AlGa3TeSeS2 in P1 | HSE06@PBE | calculated band-gap energy 2.08 eV
Mg2CdZnO4 in R3m, (11-20) surface, 4.7 Å film | PBE | calculated band-gap energy 1.17 eV
Sn2SSe2Te in Pm | rev-vdW-DF2 | calculated band-gap energy 0.00 eV
ordered AlAs$_{0.75}$P$_{0.25}$ in No. 215 | r2SCAN+D3(BJ) | calculated band-gap energy 1.70 eV
zircon-type VLuO$_{4}$(110), 5.0 Å film | HSE06 | calculated band-gap energy 4.65 eV [observed: bulk VLuO4 (I41/amd): band gap 3.76 eV (optical absorption)]
GaAl$_{4}$B$_{7}$N$_{12}$ in No. 156 | HSEsol | calculated band-gap energy 3.99 eV
α-Ga2O3 in R-3c, (0001) surface, 4.5 Å film | PBE0@PBE | calculated band-gap energy 4.88 eV [observed: bulk Ga2O3 (α, corundum, R-3c): band gap 5.1 eV]
LaY5Nb2O14 in C2/m | PBEsol | calculated band-gap energy 2.93 eV
tolbachite (CuCl$_{2}$) | PBE0 | calculated band-gap energy 3.09 eV
In$_{3}$Te$_{4}$ in No. 166, two-dimensional structure, 2 layers | PBE+D3 | calculated band-gap energy 0.00 eV
NaBiF4 in R-3m, (11-20) surface, 4.1 Å film | PBEsol+D3(BJ) | calculated band-gap energy 4.22 eV
rutile TiO2 in P42/mnm, (100) surface, 13.9 Å film | HSE06 | calculated band-gap energy 3.67 eV [observed: bulk TiO2 (rutile, P42/mnm): band gap 3.0 eV]
Y$_{2}$La$_{2}$N$_{3}$F$_{3}$ in No. 6 | PBE | calculated band-gap energy 1.97 eV
fcc Au(001), 12.4 Å film | rSCAN | calculated band-gap energy 0.00 eV [observed: bulk Au (Fm-3m): band gap 0 eV (a metal, no gap)]
Ga$_{2}$In$_{3}$P$_{3}$As$_{2}$ in No. 8 | B3LYP | calculated band-gap energy 1.09 eV
ordered In$_{0.5}$Ga$_{0.5}$Se in No. 160, two-dimensional structure, 1 layer | PBE+D3 | calculated band-gap energy 1.63 eV
SnGe$_{2}$C$_{3}$(010) in No. 44, 5.0 Å film, hydrogen-capped | PBE | calculated band-gap energy 2.65 eV
zinc-blende BeSe in No. 216 | HSE06@PBE | calculated band-gap energy 3.44 eV [observed: band gap 4.2 eV]
AlPt, (001) thin film, about 7 Å thick, with Ge for the outermost Al | r2SCAN | calculated band-gap energy 0.00 eV
ordered Sn$_{0.5}$Ge$_{0.5}$Se in No. 26 | PBE0@PBE | calculated band-gap energy 1.55 eV
MgGeP$_{2}$ in No. 122 | HSE06@PBE | calculated band-gap energy 2.10 eV [observed: MgGeP2 (sphalerite, F-43m): band gap 2.0 eV]
Hf5TiC6 in C2/m, (100) surface, 4.8 Å film | PBE | calculated band-gap energy 0.00 eV
Al$_{2}$S$_{3}$(10$\bar{1}$1) in No. 167, 5.0 Å film | HSEsol | calculated band-gap energy 2.96 eV [observed: bulk Al2S3 (α, P61): band gap 4.1 eV (300 K)]
2H-SiC in P63mc | WC | calculated band-gap energy 2.18 eV [observed: band gap 3.2 eV (2H)]